Calculated properties

Mg4RbSb3 (P4/mmm)
functional: QSGW
calculated smallest direct gap: 1.871 eV

FeLa2Te (R-3m), using the La2GaTe cell parameters
functional: DFT (LDA)
magnetic moment: 0.34 μB/atom

ordered Ba0.5Sr0.5Zn (R3m)
functional: MACE-MPA-0 (machine-learned potential)
bulk modulus: 15 GPa

Rh2Ni2WNb (Imm2)
functional: DFT-r2SCAN
density of states within about 0.2 eV of the Fermi level: 1.153 states/eV per atom

HfTiMoCo (P4mm)
functional: DFT (LDA)
calculated band gap: 0.00 eV

Al5Ni6Si (Cmmm)
functional: DFT-PBEsol
volume: 11.6 Å³/atom

SnPb3S4 (Pmm2), uniaxial [010] strain of -2.4%
functional: rev-vdW-DF2
energy relative to the unstrained cell: 2.892 meV/atom
uniaxial stress, positive in tension: -1.335 GPa

C10H6Se2 (P-1)
functional: rVV10
calculated band gap: 2.04 eV

FeIn2 (Fddd)
functional: DFT-r2SCAN
remark: not the ground state
magnetic moment: 0.78 μB/atom

Zr3O (P6322), under biaxial strain of -1.5% in the (11-20) plane
functional: BEEF-vdW
volume: 17.9 Å³/atom
measured: unstrained Zr3O (R-3c): volume 17.83 Å³/atom (diffraction)

La2YIn3S6 (C2/m)
functional: DFT-PBEsol
hole mass (harmonic mean over directions): 0.324 m_e

CdMg4S2Se3 (Imm2)
functional: DFT-r2SCAN
formation energy: -1.38 eV/atom